Computed values

According to DFT-PBEsol, hexagonal Ag<sub>3</sub>Li<sub>3</sub>Ga<sub>2</sub> in P-6m2 has a cell length a of 5.664 angstrom and a c-axis lattice parameter of 4.478 angstrom. At the DFT-PBE level, the (0001) face of C40 tantalum disilicide in P6<sub>2</sub>22 (d<sub>slab</sub> = 4.4 Å) shows a mean nearest-neighbour distance of 2.576 angstrom, a distance between the top and bottom atomic planes of the slab of 2.408 angstrom and a shortest interatomic contact of 2.576 angstrom. At the DFT-r2SCAN level, an isolated sheet of MoS<sub>2</sub> (molybdenum disulfide) shows an ionization energy of 6.11 eV. According to HSE03, the (001) face of clausthalite (lead selenide) (d<sub>slab</sub> = 18.3 Å) has a calculated band gap of 1.02 eV. Experiment gives bulk PbSe (Fm-3m) a band gap of 0.28 eV (direct). At the r²SCAN+D3(BJ) level, trigonal Al<sub>3</sub>PAs<sub>2</sub> in P3m1 (remark: doubtful: it includes the strain energy of another functional's geometry) shows an enthalpy of formation of -0.64 eV per atom. According to DFT-PBEsol, the (001) face of alpha-tantalum (d<sub>slab</sub> = 14.8 Å) has a density of states within about 0.2 eV of the Fermi energy of 0.968 states/eV per atom. According to DFT (LDA), an isolated sheet of monoclinic Cu<sub>2</sub>WS<sub>2</sub>Se<sub>2</sub> in P2 (2-layer) has an electron affinity (EA) of 4.27 eV. At the GFN1-xTB (tight binding) level, hexagonal NbMoS<sub>4</sub> in P-6m2 shows a density of states within about 0.4 eV of the Fermi energy of 0.468 states/eV per atom. According to DFT-PBEsol, orthorhombic YNiSi<sub>3</sub> in Cmmm has an atomic volume of 15.9 A^3/atom. In the lab, YNiSi3 (Amm2) shows a volume of 16.59 Å³/atom (diffraction). According to BLYP, the (100) face of orthorhombic PdNi<sub>2</sub> in Immm (d<sub>slab</sub> = 5.3 Å) (remark: doubtful: it includes the strain energy of another functional's geometry) has a specific surface energy of 1.62 J/m². According to DFT-r2SCAN, the (10-10) face of trigonal Sc<sub>5</sub>AlN<sub>6</sub> in P31m (d<sub>slab</sub> = 5.4 Å) has an electron affinity (EA) of 1.88 eV. At the WC level, a cadmium dopant on a silver site (CdAg) (site 2 of 2) in orthorhombic Ag<sub>3</sub>Sn (1 out of 24) (remark: doubtful: it includes the strain energy of another functional's geometry) shows an energy of substitution of 0.09 eV. According to r²SCAN+rVV10, the (11-20) face of trigonal ordered Mg<sub>0.5</sub>Zn<sub>0.5</sub>O in P3m1 (d<sub>slab</sub> = 8.2 Å) (remark: doubtful: it includes the strain energy of another functional's geometry) has a specific surface energy of 1.51 J/m². At the DFT-PBEsol level, the (10-10) face of ZnO (zinc oxide) (d<sub>slab</sub> = 11.4 Å) (remark: doubtful: it includes the strain energy of another functional's geometry) shows a specific surface energy of 0.94 J/m². At the DFT-r2SCAN level, a tungsten dopant on a molybdenum site (WMo) (site 2 of 2) in hexagonal MoN (molybdenum mononitride) in P6<sub>3</sub>/mmc (x_W = 6.25%) shows a density of states within about 0.4 eV of the Fermi energy of 0.403 states/eV per atom. At the DFT-PBE level, tetragonal CdZn<sub>2</sub>S<sub>3</sub> in I-4m2 shows a cell length a of 3.949 angstrom, a c-axis lattice parameter of 16.96 angstrom, a mass density of 4.261 g/cc, a mean nearest-neighbour distance of 2.401 angstrom and a shortest interatomic contact of 2.372 angstrom. According to DFT (LDA), a neutral Li vacancy in Li2Y in Fd-3m (24-atom cell, Y-rich) has a defect formation enthalpy ΔH<sub>f</sub> of 0.99 eV. According to HSE06@PBE, trigonal Li<sub>2</sub>SnN<sub>2</sub> in P-3m1 has a calculated E<sub>g</sub> (direct) of 3.365 eV. According to PET-OMat-S (machine-learned potential), LaFe2P2 in I4/mmm has an enthalpy of formation of -1.01 eV per atom. According to r²SCAN+rVV10, a film, in (11-20) orientation, of TlBiTe<sub>2</sub> (thallium bismuth telluride) (~11 Å thick, outermost Bi replaced by Sc) has an ionization energy of 4.77 eV. According to DFT (LDA), the (110) face of chalcopyrite silver gallium sulfide (d<sub>slab</sub> = 4.0 Å) (remark: doubtful: it includes the strain energy of another functional's geometry) has a specific surface energy of 0.49 J/m². At the DFT-PBE level, a neutral aluminum vacancy defect (VAl) in γ-titanium aluminide (supercell of 32 atoms) shows an average nearest-neighbor outward relaxation at the defect site of 0.004 angstrom and a largest displacement of a host atom of 0.005 angstrom. According to PBE+D3(BJ), Ta2PdSe6 in C2/m has an atomic volume of 21.4 A^3/atom. According to DFT-PBE, the (10-10) face of hexagonal CoSe (cobalt(II) selenide) in P6<sub>3</sub>/mmc (d<sub>slab</sub> = 9.2 Å) has a density of states within about 0.2 eV of the Fermi energy of 0.953 states/eV per atom. According to DFT-PBEsol, the (110) face of zinc-blende tin carbide (H-terminated 5.3 Å slab) has an electron affinity (EA) of 2.44 eV. At the DFT-PBEsol level, the (110) surface of fluorite-type LaH2 in Fm-3m (9.9 Å film) shows a work function φ of 1.86 eV. At the optB88-vdW level, the (11-20) surface of rhombohedral BiAlO3 in R3c (10.7 Å film) shows an electron affinity (EA) of 3.96 eV. At the DFT (LDA) level, the (10-10) face of wurtzite silicon carbide (H-terminated 10.6 Å slab) shows a γ (relative to bulk and molecular H<sub>2</sub>) of -0.105 J/m². According to DFT-PBEsol, tetragonal Sr<sub>4</sub>Hf<sub>2</sub>ZrTiO<sub>12</sub> in P4/m has a ⟨ε<sub>∞</sub>⟩ of 4.902. According to DFT (LDA), the (11-20) face of rhombohedral ordered In<sub>0.5</sub>Al<sub>0.5</sub>Sb in R3m (d<sub>slab</sub> = 9.1 Å) has an electron affinity (EA) of 3.96 eV. At the DFT-PBEsol level, the (100) surface of Fe2ZrSi2 in I4/mmm (5.7 Å film) (remark: doubtful) shows a mean nearest-neighbour distance of 2.344 angstrom, a distance between the top and bottom atomic planes of the slab of 3.964 angstrom and a shortest interatomic contact of 2.183 angstrom. At the DFT-PBE level, an isolated sheet of ZrSn<sub>2</sub>S<sub>6</sub> shows a calculated largest spacing between adjacent energy levels near the Fermi level of 1.014 eV and a calculated occupied-unoccupied gap of 1.014 eV.